Simulation summary

TaAlN2 (space group P-6) by DFT (PBE) -> N(E) within ~0.4 eV of E_F 0.202 states/eV per atom
MoW2Si6 (space group C222), under biaxial strain of +1% in the (001) plane, other dimensions fixed by PBE0 -> calculated E_g (direct) 1.618 eV
CrAgO2 (space group P2/m) by DFT (PBEsol) -> maximum atom-resolved spin moment 2.243 μB
tetragonal Ru2Sr3O7 by SevenNet-0 (machine-learned potential) -> V/N 13.6 Å³/atom; vs experimental value: volume 12.96 Å³/atom (diffraction)
Hf2ZrTaSe8 (space group P2/m), -0.5% uniaxial strain along [010] by PBE+D3(BJ) -> V/N 23.2 Å³/atom
Fe2CsSiAs (space group I4mm), moments aligned ferromagnetically by DFT (PBEsol) -> unit-cell parameter a 3.675 angstrom, cell parameter along the c axis 15.47 angstrom, mass per unit volume 5.525 g/cm^3, average nearest-neighbor distance 2.551 angstrom
Ag7Mg (space group P-6m2), on the lattice of Li7Mg by DFT (PBE) -> calculated bandgap 0.00 eV
MoWS2Se2 (space group P-6m2), uniaxially strained by +0.5% along [1-100] by PBE+D3(BJ) -> directionally averaged hole effective mass (harmonic mean) 0.740 mₑ, total energy per atom referenced to zero strain 0.255 meV per atom, σ_uniaxial (tensile > 0) 1.024 GPa
cubic perovskite SnCsI3, uniaxially strained by +1.2% along [111] by DFT (PBEsol) -> V/N 46.8 Å³/atom; vs experimental value: unstrained SnCsI3 (Pnma): volume 43.59 Å³/atom (300 K, diffraction)
In2ScGaN4 (space group Cm) by PET-OMAD-S (machine-learned potential) -> heat of formation -0.43 eV per atom
GaCuI4 (space group P2/m) by PBE+D3 -> heat of formation -0.51 eV per atom
Ga2NP (space group P3m1), uniaxially strained by +2.4% along [0001] by r2SCAN meta-GGA -> lowest Γ-point phonon frequency excluding acoustic modes (imaginary reported as negative) 100.1 cm⁻¹
CaMgSi (space group Pnma), +1.6% uniaxial strain along [001] by DFT (PBE) -> calculated bandgap 0.00 eV; vs experimental value: unstrained CaMgSi (Pnma): band gap 0.26 eV (photoemission)
NbBiBa2O6 (space group P4/mmm) by RPBE -> N(E) within ~0.2 eV of E_F 0.113 states/eV per atom
Fe2RbSe3 (space group Cmcm), constrained to the CsFe2Se3 lattice by DFT (PBE) (remark: doubtful) -> average nearest-neighbor distance 2.597 angstrom, average nearest-neighbor distance at the 10-coordinate Rb site 3.856 angstrom
TiSSe (space group P3m1) by PBE+D3(BJ) -> mass per unit volume 4.576 g/cm^3, average nearest-neighbor distance 2.467 angstrom, unit-cell parameter a 3.414 angstrom, cell parameter along the c axis 17.13 angstrom, average nearest-neighbor distance at the 6-coordinate Ti site 2.476 angstrom